Computed values

crystal	space group	case	theory	remark	result	expt.
Ca4ZnO5	I4/m, tetragonal	-	r²SCAN	-	density ρ 3.92 g/cc; formation energy with respect to competing phases 65 meV atom⁻¹; cohesive energy per atom 5.24 eV/atom	-
Sc2ZnTe	Cmcm	-	r²SCAN	the magnetic order is undecided	magnetic moment per atom 0.11 μ_B/atom	-
Ni2Pt2Zn3Ge	P4/mmm, tetragonal	-	r²SCAN	-	formation energy per atom -0.39 eV/atom	-
Na2MgSiS4	I-42m, tetragonal	-	r2SCAN+rVV10	-	atomic volume 19.7 Å³/atom	-
KGdCuWO6	P1, triclinic	-	HSE	-	calculated energy band gap 3.66 eV	-
NH4CuF3	I4/mcm	-	r²SCAN	-	maximum magnetic moment on an individual atom 0.72 Bohr magnetons; magnetization 0.00 T; magnitude of the spin polarization at the Fermi level 0.00 %; energy gain of the FM state over the most stable alternative spin configuration -12.5 meV per magnetic atom	-
CdGe3O7	C2, monoclinic	-	HSE	-	formation energy per atom -1.56 eV/atom	-
Fe6Co3Sn7Ge2	P6/mmm, hexagonal	-	GGA-PBEsol	-	magnetic moment per atom 0.00 μ_B/atom	-
ZrOSe	R-3m, rhombohedral	-	r2SCAN+rVV10	-	magnetic moment per atom 0.00 μ_B/atom	-
Sr3Ge4Se	I4/mcm, tetragonal	neutral vacancy on the Se sublattice (V_Se)	r²SCAN	-	vacancy-induced change in total magnetic moment 0.00 Bohr magnetons	-
CrRe3C2	P-6m2, hexagonal	spin-paired calculation	r²SCAN	-	density ρ 15.96 g/cc; cohesive energy per atom 6.91 eV/atom; DOS at EF 0.353 per eV per atom	-
V2SiO4	Fd-3m, cubic	-	r²SCAN	-	formation energy per atom -2.62 eV/atom	-
Mg2Cu	Fddd, orthorhombic	-	RPBE	-	RPBE adsorption energy of H -0.23 eV	-
Na4Ag4GaAl7O16	P1, triclinic	-	HSE	-	magnetic moment per atom 0.00 μ_B/atom	-
HfZr2Ru2Pd2	I4/mmm, tetragonal	(001) facet, slab: large	learned potential, on a structure that it relaxed and DFT didn't	-	machine-learning force field (MLFF) adsorption energy ΔE_ads of H at a geometry relaxed only with the MLFF -0.29 eV; OH adsorption energy from a machine learning potential (structure relaxed with that potential, not DFT) -0.56 eV; MLIP-predicted ΔE_H* − ΔE_OH* on a structure relaxed with the MLIP only 0.27 eV	-
BeSe	Pmna, orthorhombic	-	r2SCANh	-	calculated min. direct gap 1.79 eV; density ρ 4.17 g/cc	BeSe (sphalerite, F-43m): density 4.315 g/cm³; BeSe (zincblende, F-43m): smallest direct gap 5.5 eV (direct gap at zone centre)
CsTlCaSi4O10	P-1, triclinic	-	r2SCAN+rVV10	-	formation energy per atom -2.87 eV/atom	-
BaBe13	P-6, hexagonal	-	r²SCAN	-	modulus of rigidity 30 GPa; Young's modulus (Y) 78 GPa	-
Tl2TeO6	P321, trigonal	-	HSE	-	calculated energy band gap 0.98 eV	-
Al2Zr2Ti2Se4S7	P-3m1	-	vdW-DF3-opt2	-	magnetic moment per atom 0.00 μ_B/atom	-
Pb16Zr4Ti12O47Se	I4mm	-	r2SCANh	-	calculated band gap in the presence of spin-orbit coupling 2.71 eV; density ρ 7.56 g/cc; formation energy with respect to competing phases 55 meV atom⁻¹	-
Mo3AlB8	P6/mmm, hexagonal	(20-21) facet	r²SCAN	-	E_vac − EF 4.64 eV	-
Be2B5C5	P21/m	-	r²SCAN	-	atomic volume 8.1 Å³/atom	-
ScAlO3	P63/mmc	-	r²SCAN	-	atomic volume 10.4 Å³/atom	ScAlO3 (Pnma): volume 9.30 Å³/atom (283 K, diffraction)
Fe3Ni	P4/mmm, tetragonal	-	r²SCAN	-	magnetic moment per atom 2.32 μ_B/atom	-
Ba2ZnS3	Pnma, orthorhombic	-	HSE	-	atomic volume 26.9 Å³/atom	volume 26.74 Å³/atom (diffraction)
GeSb2O7	C2/c, monoclinic	-	HSE	-	calculated min. direct gap 2.59 eV; calculated band gap in the presence of spin-orbit coupling 2.57 eV	-
MgFe2Ir4Al	P4/mmm	(112) surface	r²SCAN	-	surface energy γ 2.42 J/m^2	-
LiBaAgSnS4	I-4, tetragonal	-	r²SCAN	-	calculated energy band gap 1.82 eV	-
Mg2NiPt	Fm-3m, cubic	-	r²SCAN	the magnetic order is undecided	magnetic moment per atom 0.00 μ_B/atom	-
ZnAl2SiN4	Pmc2_1, orthorhombic	(100) facet	r²SCAN	-	surface energy γ 2.36 J/m^2	-
LiCu2AsSe4	I-4, tetragonal	-	HSE	-	calculated min. direct gap 1.03 eV; calculated band gap in the presence of spin-orbit coupling 0.83 eV; density ρ 4.92 g/cc; formation energy with respect to competing phases 13 meV atom⁻¹	-